Compound & Symmetry & System & Method & Remark & Result & expt. \\
\hline
Ge$_2$SiN$_4$ & Fd$\bar{3}$m & - & PBEsol & - & V/N 9.4 A^3/atom & - \\
L10 CuNi & - & +3% uniaxial deformation along [100], cell otherwise fixed & PBEsol & - & theoretical band gap E$_g$ 0.00 eV & - \\
hcp ruthenium & P6$_3$/mmc & - & PBE & - & V/N 13.8 A^3/atom & volume 13.55 Å³/atom (diffraction) \\
RbCl & Pm-3m & +2.4% biaxial strain in the (110) plane & MACE-MPA-0 (machine-learned potential) & - & E(ε) − E(0) 3.016 meV per atom; mean biaxial stress (tension positive) 0.611 GPa & - \\
TaCoW2 & F-43m & - & SevenNet-0 (machine-learned potential) & not the ground state & incompressibility 284 GPa & - \\
scandium niobate & P$\bar{4}$m2 & - & PBE & without LO-TO splitting & highest Γ-point phonon frequency 636 cm⁻¹ & - \\
YFe$_2$B$_2$ & I4/mmm & -3% (100) biaxial strain & PBE & - & lattice parameter c 9.149 Å; D$_{calc}$ 6.299 g/cm^3; average nearest-neighbor distance 2.151 Å; min. Fe–1NN distance 1.973 Å; longest Fe–neighbour distance in the first coordination sphere 2.024 Å; strain perpendicular to the (100) plane 1.483 % & unstrained YFe2B2 (I4/mmm): a = 3.546, c = 9.555 Å \\
PbSi4C7 & P-6 & at 3 GPa & GW (G₀W₀@PBE) & - & theoretical lowest direct bandgap 0.426 eV & - \\
Ca2CoAg & P4/mmm & - & PBEsol & - & magnetic moment per atom 0.16 Bohr magnetons per atom & - \\
In$_3$AlGaAs$_5$ & Cm & under uniaxial strain of -1% in the [010] direction & HSE06@PBE & - & theoretical band gap E$_g$ 0.82 eV & - \\
LaPd2P2 & I4/mmm & on the lattice of LaNi2P2 & revPBE & - & density of electronic states g(E) within roughly 0.2 eV on either side of the Fermi level 0.282 states/eV per atom & - \\
LiNbO2 & P63/mmc & -3.6% uniaxial strain along [0001], other dimensions held & CHGNet 0.3.0 (machine-learned potential) & - & E(ε) − E(0) 5.336 meV per atom; longitudinal stress in uniaxial tension (+) or compression (−) -4.884 GPa & - \\
Ba2PbSnO6 & Fm-3m & - & PBE & doubtful & speed of sound (longitudinal, polycrystalline) 5.336 km/s; polycrystalline transverse sound velocity 3.137 km/s; θ$_D$ from elastic constants 414.3 K & - \\
Ga5P3As2 & R3m & -1.5% biaxial strain in the (0001) plane & vdW-DF2 & - & V/N 23.5 A^3/atom & - \\
In$_8$Se$_5$S$_3$ & P3m1 & - & PBE+D3(BJ) & - & theoretical lowest direct bandgap 0.478 eV & - \\
CsAlSeTe & Fmmm & - & PBE & - & hole eff. mass (directional harmonic avg.) 0.584 m_e & - \\
nitratine (sodium nitrate) & R$\bar{3}$c & +2.4% (0001) biaxial strain, out-of-plane dimension fixed & PBEsol & - & total (electronic + ionic) dielectric constant 5.7 & unstrained NaNO3 (R-3c): static permittivity 5.2 (293 K) \\
titanium diselenide & - & free-standing 2D crystal, isotropic in-plane strain of +1% & r2SCAN & - & density of electronic states g(E) within roughly 0.2 eV on either side of the Fermi level 0.145 states/eV per atom; E(ε) − E(0) 0.934 meV per atom; average in-plane stress σ$_{2D}$ (+ tensile, − compressive) 0.831 N/m & - \\
TiSn$_3$S$_5$Se$_3$ & P3m1 & +2.4% uniaxial deformation along [1$\bar{1}$00], cell otherwise fixed & PET-OMAD-S+D3(BJ) (machine-learned potential) & - & E(ε) − E(0) 4.604 meV per atom; longitudinal stress in uniaxial tension (+) or compression (−) 2.834 GPa & - \\
Hf2TiC3 & I4/mmm & - & PBEsol & - & density of electronic states g(E) within roughly 0.2 eV on either side of the Fermi level 0.139 states/eV per atom & - \\
SrCaVO4 & I4mm & - & PBE & - & density of electronic states g(E) within roughly 0.2 eV on either side of the Fermi level 0.306 states/eV per atom; electron spin polarization in an energy window around E$_F$ 83.42 %; largest local magnetic moment (spin contribution) 0.767 μ_B & - \\
InGaP$_2$ & P$\bar{4}$m2 & - & revPBE+D3(BJ) & - & conduction-band effective mass 0.07 m_e & InGaP2 (alloy, F-43m): electron mass 0.092 m_e (film, optically detected cyclotron resonance) \\
CuAl$_5$ & R$\bar{3}$c & - & MACE-MPA-0 (machine-learned potential) & without LO-TO splitting & highest Γ-point phonon frequency 293 cm⁻¹ & - \\
CoMn & R$\bar{3}$m & - & PBEsol & - & ⟨v$_F$⟩ 3.225 10⁵ m/s & - \\